DFT results

Compound  Symmetry  Method  Result  measured
Ag1 Cs1 F3  Pm3̄m  r²SCAN  cell volume per atom 17.2 Å3/atom  Ag1 Cs1 F3 (I4/mcm): volume = 17.94 Å³/atom (diffraction)
MnPt  I41/amd  PBE  ΔHf -0.38 eV/atom  -
As6 Na2 Yb7  R3̄  PBE  mass density 7.21 g/cm³; decomposition energy (negative if stable) 68 meV per atom; cohesive energy 3.15 eV/atom; electronic density of states at the Fermi level N(EF) 1.98 per eV per atom  -
low quartz (SiO₂)  -  r²SCAN  mass density 2.64 g/cm³; decomposition energy (negative if stable) -390 meV per atom; cohesive energy 6.47 eV/atom  density = 2.66 g/cm³ (quartz (low), X-ray density), cohesive energy = 446 kcal/mol (quartz, 298 K)
Mn2F5  P-1  PBE  computed minimum direct energy gap 0.27 eV  -
CsCd2AlTe4  P2  r²SCAN  magnetic moment 0.00 μB per atom  -
Cl3 P1  Pnma  r²SCAN+rVV10  magnetic moment 0.00 μB per atom  -
Ce1 N1 Si2 V2  P4/mmm  PBE  ΔHf -0.89 eV/atom  -
O4 Pd2 Pr1  I4₁/a  PBE  ΔHf -1.53 eV/atom  -
Cl4 Co1 Pd1  P2/m  r²SCAN+rVV10  mass density 3.90 g/cm³; decomposition energy (negative if stable) 86 meV per atom; cohesive energy 3.25 eV/atom  -
Bi1 Mn3 N3 Ra3  Fmmm  r²SCAN  computed VBM–CBM gap 0.33 eV  -
Al2 Se3  Cc  HSEsol  computed VBM–CBM gap 3.10 eV  Al2 Se3 (α): band gap = 3.1 eV